First-principles data

With GGA-PBEsol, we obtain for TiZr3N4O2 [Amm2, no. 38] (remark: doubtful: it relaxed to a cell whose proportions differ from the given one's by over 8%) a volume of 17 A^3/atom.
Calculations on B2PAs [Pmc21, no. 26] (ε_biax = +2.4% in the (001) plane) with GFN1-xTB (tight binding) yield a volume of 13 A^3/atom.
Calculations on SrCa2NAs [P4/mmm] with r²SCAN yield a volume of 23 A^3/atom.
Calculations on MoLaRa2O6 [Fm-3m, no. 225] (ε_biax = -1.5% in the (001) plane) with PET-MAD-S 1.6 (machine-learned potential) yield a volume of 16 A^3/atom.
With r2SCAN+SOC, we obtain for Sn2LaGe2 [P-3m1, no. 164] a volume of 27 A^3/atom.
With HSE, we obtain for TiSi [P21/m] a volume of 15 A^3/atom.
Calculations on CuAg4 [I4/mmm, no. 139] with r2SCAN+SOC yield a volume of 16 A^3/atom.
With GGA-PBEsol, we obtain for Sc3CuO6 [P-1] (+3% biaxial strain in the (010) plane) a volume of 11 A^3/atom.
With HSE06+D3(BJ), we obtain for 1T-SiTe2 [P-3m1, no. 164] a volume of 25 A^3/atom.
With GGA-PBEsol, we obtain for Al3Ta [P4/mmm, no. 123] a volume of 16 A^3/atom. As measured, Al3Ta (I4/mmm) has a volume of 15.75 Å³/atom (293 K, diffraction).
With PET-MAD-S 1.6 (machine-learned potential), we obtain for AlGa2P2As [P3m1, no. 156] (ε_biax = +2.4% in the (0001) plane) a volume of 22 A^3/atom.
Calculations on SbP3S2Se4 [Cm] with DFT-LDA yield a volume of 21 A^3/atom.